Calculated properties

r2SCAN+rVV10 run on RbCaBi intermetallic (space group P4/nmm) finished: K0 = 19 GPa
DFT-r2SCAN run on LiCaN (space group Pnma) finished: K0 = 75 GPa
r2SCAN+rVV10 run on Al2CS (space group I-42d) finished: K0 = 123 GPa
DFT-r2SCAN run on GdPt₂In₅Sn₂ intermetallic (space group I4/mmm) finished: K0 = 84 GPa
r2SCAN+rVV10 run on TiMoRe₂ intermetallic (space group Fm3̄m) finished: K0 = 297 GPa
r2SCAN+rVV10 run on ilmenite SnTiO₃ finished: K0 = 44 GPa; vs experimental value: bulk modulus 23 GPa (synchrotron powder diffraction in a diamond anvil cell to 19 GPa)
r2SCAN+rVV10 run on titanium(II) sulfide (space group P6̄m2) finished: K0 = 153 GPa
DFT-r2SCAN run on Sr₅Bi₃ intermetallic (space group P6₃/mcm) finished: K0 = 30 GPa
r2SCAN+rVV10 run on BeAg₂SiS₄ (space group Pc) finished: K0 = 77 GPa
DFT-r2SCAN run on LaRhIn₂ intermetallic (space group Cmcm) finished: K0 = 81 GPa
r2SCAN+rVV10 run on Sc5Sb3 (space group Pnma) finished: K0 = 80 GPa
DFT-r2SCAN run on Ti₅Si₂C₃ (space group R3̄m) finished: K0 = 185 GPa